cubic In4PN3 (P-43m, #215) / MACE-MPA-0 (machine-learned potential) / Vickers hardness predicted by an empirical model 5.632 GPa / longitudinal wave velocity of the polycrystalline aggregate 5.067 km/s / transverse wave speed c_T in a polycrystalline solid 2.466 km/s / Debye temperature from elastic constants 314.7 K
TiNbO4 (P21/c), on the lattice of AlNbO4 / DFT (PBE) / maximum local spin moment 0.322 μ_B
Pb2SSe (P4/mmm), +3% uniaxial strain along [001], other dimensions held / DFT (PBEsol) / wavenumber of the lowest-lying optical phonon at the Brillouin zone centre (negative if imaginary) -60.80 cm-1
KAlHf2O6 (P4/mmm) / r2SCAN meta-GGA (remark: doubtful) / hole effective mass m_h* harmonically averaged over directions 1.911 mₑ
orthorhombic LaZn2Pt3 (Cmmm, #65), -0.8% uniaxial strain along [010] / DFT (PBEsol) / a-axis length 5.268 Å / lattice parameter b 9.281 Å / length of lattice vector c 4.341 Å / D_calc 13.38 g/cm³ / mean NN distance 2.691 Å / shortest center-to-vertex distance in the Pt coordination polyhedron 2.624 Å
trigonal CdSiN2 (P3m1, #156), at 10 GPa / HSE06+D3(BJ) / calculated bandgap 0.69 eV
rhombohedral CaZrO3 (R-3, #148) / DFT (PBE) / ΔE (vs. Pm-3m phase) -172.3 meV atom⁻¹
LiGaCl4, two-dimensional structure / DFT (PBEsol) / electron affinity (EA) 4.59 eV
tetragonal GeBiSbTe4 (I-4m2, #119) / DFT (PBE) / volume 33.2 A^3/atom
MnP-type FeP, -1.5% biaxial strain in the (001) plane, other dimensions held / DFT (PBE) (remark: doubtful) / density of states within about 0.2 eV of the Fermi energy 0.222 states/eV per atom / E_strain 8.072 meV atom⁻¹
B1 TiC, at 2 GPa / DFT-LDA / density of states within about 0.2 eV of the Fermi energy 0.146 states/eV per atom
Cs2PdF6 (Fm-3m), -1% uniaxial strain along [111] / WC / hole effective mass m_h* harmonically averaged over directions 4.068 mₑ / E_strain 0.121 meV atom⁻¹ / uniaxial normal stress (compression negative) -0.199 GPa
rhombohedral KLiTa2O6 (R3, #146) / DFT (PBEsol) / single-crystal elastic constant C33 39.66 GPa / single-crystal elastic constant C44 12.01 GPa / Poisson's ratio ν_H in the Hill approximation 0.291 / longitudinal wave velocity of the polycrystalline aggregate 4.029 km/s / transverse wave speed c_T in a polycrystalline solid 2.188 km/s / Debye temperature from elastic constants 294.2 K
MoCu (P4/nmm) / DFT (PBEsol) / ΔH_f 0.25 eV/atom
orthorhombic SrTiO3 (Amm2, #38), +1% biaxial strain in the (010) plane / DFT (PBE) / first-shell Sr bond distance (max.) 2.978 Å / strain along the (010) plane normal -0.499 %
NiO (P42/mnm), on the lattice of ZnO / DFT (PBE) / mean NN distance 1.985 Å / average distance from the Ni site to its 4 nearest neighbors 2.005 Å
Gd2O2Te (I4/mmm) / r2SCAN meta-GGA / volume 19.8 A^3/atom [measured: volume 19.67 Å³/atom (diffraction)]
Sc3Hf2N3O4 (Immm) / SevenNet-l3i5 (machine-learned potential) / volume 13.2 A^3/atom
B4AsPN2 (P-42m) / DFT (PBEsol) / bulk modulus K 219 GPa
orthorhombic HfSiO4 (Cmmm, #65) / DFT (PBE) / hole effective mass m_h* harmonically averaged over directions 1.804 mₑ / G_H 128.9 GPa / Young's modulus E in the Hill approximation 327.4 GPa [measured: HfSiO4 (I41/amd): Young's modulus 297 GPa (powder, nanoindentation)]
monoclinic Li5SbO5 (C2/m, #12), +3% uniaxial strain along [001] / PBE+D3 / m_e* 0.54 mₑ
LaFe9In2 (P4/mbm) / DFT (PBE) / volume 15.2 A^3/atom
fluorite CdF2 (Fm-3m, #225) / GW (G0W0@PBE) / calculated bandgap 5.14 eV [measured: band gap 8.0 eV (approximate)]
ScBP2 (P-3m1) / rev-vdW-DF2 / calculated bandgap 0.00 eV